DFT results

Q: What does LDA give for CdSnSeTe (11-20) (space group R3m) (8.5 Å thick film)?
A: The ionisation energy is 4.72 eV.

Q: What does rSCAN give for Au3Zn (space group Cmce)?
A: The density of states within about 0.4 eV of the Fermi energy is 0.210 states/eV per atom.

Task: estimate the PBEsol result for YScB4 (space group Immm).
Answer: D_calc 4.507 g/cc, average nearest-neighbor distance 2.095 Å, cell length a 3.201 Å, length of lattice vector b 5.545 Å, lattice constant c 7.351 Å and mean interatomic distance between scandium and its 12 nearest neighbouring atoms 2.603 Å

Q: What does PBE give for orthorhombic LISe?
A: The calculated band gap Eg is 1.64 eV.
Experiment gives it a band gap of 2.85 eV.

Task: estimate the PET-OMAD-S (machine-learned potential) result for B-tantalum(V) oxide (001) (5.4 Å thick film).
Answer: E_surf 1.64 J/m²

Q: What does PBE give for aluminium antimonide (110) (space group F-43m) (13.1 Å thick film)?
A: The EA is 3.92 eV.
As measured, it has an electron affinity of 3.6 eV (single crystal, (110) face, 300 K).

Task: estimate the r2SCAN result for wurtzite indium(III) arsenide (10-10) (space group P6_3mc) (7.4 Å thick film).
Answer: calculated smallest direct gap 1.117 eV
In experiments on InAs (wurtzite, P63mc), the band gap is 0.48 eV (nanostructure, 10 K, polarized photocurrent spectroscopy).

Q: What does MACE-MPA-0 (machine-learned potential) give for the (100) surface of paratellurite (tellurium(IV) oxide) (9.6 Å thick film)?
A: The E_surf is 0.37 J/m².